Calculated properties

| formula | space group | case | experiment | theory | remark | result |
|---|---|---|---|---|---|---|
| RuWO5 | Pmma | neutral O monovacancy (VO) (next to 2 O, 1 Ru and 2 W), 28-atom cell, from the pure elements | - | DFT (PBEsol) | - | defect formation energy 3.78 eV |
| Fe3Co3Ni4 | P3m1 | Cu substituting for Ni (next to 3 Fe and 9 Ni), 6.25% Cu | - | HLE17 | doubtful: differences from other cells or methods may come from unequal k-meshes, smearings or other settings | net spin moment of the cell 61.22 μB |
| pyrite-type GeN2 | - | S substitutional on N (SN), 1 in 16 | - | DFT (PBEsol) | - | substitution energy 3.85 eV |
| Y2ZnAl | Fm-3m | Ag substitutional on Zn (AgZn), 1 in 8 | - | DFT (r2SCAN) | - | lattice constant a 7.192 Å; mean distance from the doped site to its 8 nearest neighbours 3.140 Å; change in volume per atom 0.471 % |
| BaSrNCl | R3m | (11-20) surface, 3.9 Å film | - | HSE12s | doubtful: it includes the strain energy of another functional's geometry | surface energy 0.37 J/m2 |
| double perovskite barium calcium tungstate | Fm-3m | - | Ba2CaWO6 (I4/m): volume 14.76 Å³/atom (diffraction) | hybrid DFT (HSE06) | - | volume 14.8 Å³/atom |
| Hf2Si | I4/mcm | Rh substituting for Si, 1 in 8 | - | DFT (PBEsol) | - | substitution energy 1.32 eV |
| rhombohedral aluminum carbide | R-3m | - | a = 3.33, c = 24.94 Å (D71) | DFT (r2SCAN) | - | lattice constant a 3.337 Å; lattice constant c 24.95 Å |
| HgSbTeI | Cm | - | - | DFT (PBEsol) | without LO-TO splitting | top optical phonon 174 cm-1 |
| YAgS2 | P2/m | (100) surface, 6.5 Å film | - | HISS | - | computed smallest direct gap 3.448 eV |
| Co6AgCu7 | Amm2 | Pt substitutional on Co (PtCo) (site 3 of 6), 8.33% Pt | - | BEEF-vdW | - | density of states within about 0.4 eV of the Fermi level 0.775 states/eV per atom; spin polarisation near the Fermi level -58.47 %; net spin moment of the cell 17.39 μB; largest spin moment on one atom 1.622 μB |
| Li4RuH6 | R-3c | neutral Li monovacancy (VLi) (6-fold site), 44-atom cell | - | DD-RSH-CAM | doubtful | computed widest gap near the Fermi level 2.439 eV |